Calculated properties

Calculations on SrLaN4 in C2 with PET-OMAD-S (machine-learned potential) yield a formation energy from the elements of -0.70 eV atom⁻¹.
With optB88-vdW, we obtain for Zr6PdSi2 in P-62m a formation energy from the elements of -0.58 eV atom⁻¹.
With DFT (PBEsol), we obtain for ordered Si0.5Sn0.5 in P63mc (-1.5% equibiaxial strain in (0001)) an elastic strain energy of 5.665 meV atom⁻¹ and a mean in-plane normal stress in the tension-positive convention of -2.300 GPa.
Calculations on Nb2TaRh in P4/mmm with PET-OMat-S (machine-learned potential) yield a cell volume per atom of 17.3 Å3/atom.
With AM05, we obtain for La2ZnGe in Fm-3m a formation energy from the elements of -0.49 eV atom⁻¹.
With HSE06 hybrid DFT, we obtain for antiperovskite La3AlN in Pm-3m (remark: without LO-TO splitting) a highest phonon wavenumber at q = 0 (without LO–TO splitting) of 318 1/cm.
Calculations on Cu2HgSiSTe2Se in Cm (+2.4% shear strain between [001] and [010]) with r2SCAN meta-GGA yield a mean nearest-neighbour distance of 2.372 Å, a minimum distance from S to its nearest neighbors of 2.138 Å and a largest S–ligand distance in the first coordination shell of 2.299 Å.
Calculations on ordered In0.25Ga0.25Al0.5N in I-42m (-1.2% equibiaxial strain in (001)) with mBEEF yield an elastic strain energy of 3.667 meV atom⁻¹ and a mean in-plane normal stress in the tension-positive convention of -3.479 GPa.
With r2SCAN meta-GGA, we obtain for GaAlNP in Pmc21 (at a pressure of 9 GPa) a length of lattice vector a of 3.433 Å, a lattice parameter b of 5.923 Å, a lattice parameter c of 5.583 Å, a density of 4.145 g/cm^3, a mean nearest-neighbour distance of 2.003 Å and a minimum distance from Al to its nearest neighbors of 1.866 Å.
Calculations on ScZr2NbO8 in I-4 with DFT (PBEsol) yield a second-order elastic constant C44 of 18.39 GPa.
Calculations on TiSe in P63/mmc with rMS-RPBEl yield a cell volume per atom of 17.1 Å3/atom. When TiSe (P63/mmc) is measured, the volume is 17.06 Å³/atom (diffraction).
Calculations on Sr2BiSbO6 in R-3 with MACE-MPA-0 (machine-learned potential) yield a shear modulus (VRH average) of 42.86 GPa, a Young's modulus (Voigt–Reuss–Hill average) of 114.6 GPa, a second-order elastic constant C11 of 206.7 GPa, a second-order elastic constant C12 of 102.9 GPa, a second-order elastic constant C13 of 72.10 GPa and a second-order elastic constant C33 of 162.7 GPa.
With DFT (PBEsol), we obtain for WAlO4 in Cmmm (-1.5% uniaxial strain along [001]) a calculated Eg of 0.00 eV.
With AM05, we obtain for Rb2CdF6 in Fm-3m (remark: doubtful: a missing or small moment may come from starting with too little spin, or none) a density of states N(E) averaged over approximately EF ± 0.2 eV of 1.046 states/eV per atom.
Calculations on CuCrSe2 in R3m (at 15 GPa) with HSE12 yield a highest spin moment of any atom of 2.999 μ_B.
With DFT (PBEsol), we obtain for Bi4Te3O4 in Amm2 (on the lattice of Bi4Se3O4) a density of states N(E) averaged over approximately EF ± 0.4 eV of 0.110 states/eV per atom.
With mBEEF, we obtain for AlFeO3 in Amm2 (remark: not the ground state) a net magnetization of 1.00 μ_B/atom. Experimentally, AlFeO3 (orthorhombic, Pna21) has a saturation moment per atom of 0.08 μB (powder, approximate, spontaneous magnetization per Fe).
Calculations on Al4Si in I4/m with MACE-MPA-0 (machine-learned potential) yield a cell volume per atom of 15.8 Å3/atom.
Calculations on Y2In2S in R-3m (+2% equibiaxial strain in (0001)) with r2SCAN meta-GGA yield a cell volume per atom of 27.3 Å3/atom.
With GW (G₀W₀@r2SCAN), we obtain for ordered Na0.4K0.6Br in C2/m (lattice fixed to that of Na2Tl3Br5) a calculated smallest direct gap of 6.851 eV.
Calculations on Ga2Al2As3Bi in Fmm2 with r2SCAN meta-GGA yield a density of 5.235 g/cm^3, a mean nearest-neighbour distance of 2.494 Å, a length of lattice vector a of 8.263 Å, a lattice parameter b of 8.267 Å, a lattice parameter c of 11.65 Å and a Bi-site bond length averaged over the 4 nearest neighbours of 2.680 Å.
Calculations on ordered Hf0.25Zr0.25Ti0.5N in Pmm2 with r2SCAN meta-GGA yield a length of lattice vector a of 3.056 Å, a lattice parameter b of 5.283 Å, a lattice parameter c of 5.296 Å, a density of 8.184 g/cm^3 and a mean nearest-neighbour distance of 2.182 Å.
Calculations on Sr2PdAuN in P4/mmm with DFT (PBEsol) yield a density of 7.567 g/cm^3, a mean nearest-neighbour distance of 2.495 Å, a length of lattice vector a of 5.203 Å, a lattice parameter c of 3.993 Å and an Au-site bond length averaged over the 2 nearest neighbours of 1.997 Å.
With DFT (PBEsol), we obtain for double perovskite Ba2MgMoO6 a Hill-averaged Poisson ratio of 0.249, a polycrystalline longitudinal elastic wave velocity vl of 6.246 km s⁻¹, a transverse wave speed cT in a polycrystalline solid of 3.611 km s⁻¹ and a θD from the mean sound velocity of 507.0 K.
With HSE06 hybrid DFT, we obtain for Rh2O3(II)-type Ga2O3 a largest O–ligand distance in the first coordination shell of 2.131 Å.
Calculations on ZrNbMo4 in P-3m1 with r2SCAN+rVV10 yield a calculated Eg of 0.00 eV.
Calculations on Rb3BAs2 in C2/c ([001]–[010] shear strain: +3.6%) with DFT (PBEsol) yield a static dielectric constant κ of 9.3.
With r2SCAN+D3(BJ), we obtain for Cd3SnSe4 in I-42m (uniaxial [100] strain of +1%) an elastic strain energy of 0.145 meV atom⁻¹ and a uniaxial tensile stress (negative in compression) of 0.155 GPa.
With PET-MAD-S 1.6 (machine-learned potential), we obtain for AuCuF6 in R-3 ([0001]–[11-20] shear strain: +1.5%) (remark: without LO-TO splitting) a highest phonon wavenumber at q = 0 (without LO–TO splitting) of 548 1/cm.
With optB88-vdW, we obtain for Ca3W2N6 in I4/mmm (remark: doubtful: it includes the strain energy of another functional's geometry) a formation energy from the elements of -1.16 eV atom⁻¹.
Calculations on CaThF6 in Fm-3m with DFT (PBEsol) yield a formation energy from the elements of -4.00 eV atom⁻¹.
With MACE-MPA-0 (machine-learned potential), we obtain for MgNi2Al in P4/mmm (+2.25% uniaxial strain along [110], other dimensions held) a frequency of the lowest Γ-point optical mode (negative values denote imaginary frequencies) of 132.1 1/cm.